We ran r²SCAN+rVV10 on W2GeSi3 in Cm (-1% uniaxial strain along [001]) and found that its theoretical band gap is 0.00 eV.

We ran optB88-vdW on monoclinic HfPtS₄ in P2/m (ε_biax = -1% in the (100) plane) and found that its theoretical smallest direct gap is 0.924 eV.

We ran PBEsol on rhombohedral ZnSnO₃ in R32 (pressure: 5 GPa) and found that its volume is 11.1 Å³/atom.

When C15 ScAl₂ is calculated with vdW-DF-cx, the volume is 18.0 Å³/atom.

When NbMo in Cmmm (+0.75% shear strain between [010] and [100]) is calculated with PBE (remark: without LO-TO splitting), the highest zone-center phonon is 240 cm-1.

When PdPt2Ni3Si6 in P4mm is calculated with PBEsol, the volume is 12.9 Å³/atom.

When triclinic In₄Al₂B₂Sb₃As₅ in P1 is calculated with HSE06 (remark: doubtful: it includes the strain energy of another functional's geometry), the energy relative to the Amm2 order is 24.61 meV/atom.

We ran PET-OMat-S (machine-learned potential) on Ga5PAs4 in I-4 (+1.5% biaxial strain in the (001) plane) and found that its volume is 23.6 Å³/atom.

We ran PBEsol on monoclinic Mg₂Sn₂S₃Se in Pm and found that its electron effective mass is 0.30 m_e.

When zinc blende SnC (+0.8% strain applied along the [110] axis) is calculated with PET-MAD-S 1.6 (machine-learned potential), the volume is 16.2 Å³/atom.

When monoclinic IrCoSi₂ in P2₁ (+3.6% biaxial strain in (001), no Poisson relaxation) is calculated with PBEsol, the energy relative to the unstrained cell is 48.86 meV/atom and the mean in-plane stress, positive in tension is 16.45 GPa.

Experimentally, TaPd3 (I4/mmm) has a = 3.88, c = 7.978 Å (diffraction). We ran PBEsol on D022 TaPd3 in I4/mmm and found that its density is 13.91 g/cm³, its mean distance to the nearest neighbour is 2.739 Å, its lattice constant a is 3.874 Å, its lattice constant c is 7.957 Å and its mean distance from the Pd site to its 12 nearest neighbours is 2.764 Å.

We ran PBEsol on orthorhombic PdAuSn₄Sb₄ in C222 and found that its lattice constant a is 6.433 Å, its lattice constant b is 11.79 Å, its lattice constant c is 6.518 Å, its density is 8.502 g/cm³ and its mean distance to the nearest neighbour is 2.819 Å.

When orthorhombic NbMo₃S₈ in Imm2 is calculated with GFN1-xTB (tight binding), the volume is 17.3 Å³/atom.

Experimentally, Zr3N4 (I-43d) has a volume of 10.94 Å³/atom (diffraction). When Zr3N4 in Fd-3m is calculated with MACE-MPA-0+D3(BJ) (machine-learned potential), the volume is 13.5 Å³/atom.

We ran GFN1-xTB (tight binding) on B2NP in P-6m2 (remark: doubtful: it relaxed to a cell whose proportions differ from the given one's by over 8%) and found that its elastic constant C44 is 4.16 GPa.